Calculated properties

* hexagonal FeNiGe, +0.8% biaxial strain in the (11-20) plane: PBE net moment 0.80 μB/atom
* Mo2 S1 Se7 Sn2 (P3m1): rev-vdW-DF2 energy of formation -0.31 eV/atom
* Li1 S2 Sb1 (R$\bar{3}$m): PBE+D3 (remark: without LO-TO splitting) top optical phonon 285 cm-1
* Sc4InYN6 (Cm): TPSS calculated band gap 0.54 eV
* cadmium diarsenide (I4$_{1}$22), +2% biaxial strain in the (001) plane: LDA volume 24.6 Å³/atom
* LuInGa2O6 (P-3m1), on the lattice of ScInGa2O6: PBE mean electron mass 0.30 m_e
* bromellite (beryllium monoxide): LDA (remark: doubtful: it includes the strain energy of another functional's geometry) energy of formation -3.11 eV/atom; vs lab value: formation enthalpy -609.4 kJ/mol, or -3.158 eV/atom (bromellite, 298.15 K)
* C2 Nb1 Sb1, 2D sheet, +1.2% uniaxial strain in its plane, at right angles to a shortest lattice vector: PBE+SOC hole mass (harmonic mean over directions) 0.677 m_e
* Mg2 O6 Si1 Sn1 (R3): PBE volume 10.3 Å³/atom
* Mn2 Se1 Te1 (P$\bar{6}$m2), -0.5% biaxial strain in the (11-20) plane: LDA volume 19.3 Å³/atom
* Co1 P1 W1 (Pnma): WC volume 12.0 Å³/atom
* Al1 As4 Ga2 In1 (R3m), -3% uniaxial strain along [0001]: PBE (remark: doubtful: the gap is so narrow that the bands may be inverted) hole mass (harmonic mean over directions) 0.295 m_e
* O4 Si1 Zr1 (P$\bar{4}$m2): PBE volume 10.6 Å³/atom; vs lab value: O4 Si1 Zr1 (I41/amd): volume 10.99 Å³/atom (diffraction)
* Hg2STe (R3m), -0.75% uniaxial strain along [11-20]: SevenNet-0 (machine-learned potential) volume 31.9 Å³/atom
* moly disulfide, 2D sheet, +0.5% biaxial strain in its plane: PBEsol energy relative to the unstrained cell 0.513 meV/atom, mean in-plane stress, positive in tension 0.727 N/m
* C2 N3 Zr5 (R$\bar{3}$m), +2.4% biaxial strain in the (0001) plane, other dimensions held: SevenNet-l3i5 (machine-learned potential) energy relative to the unstrained cell 23.76 meV/atom, mean in-plane stress, positive in tension 11.90 GPa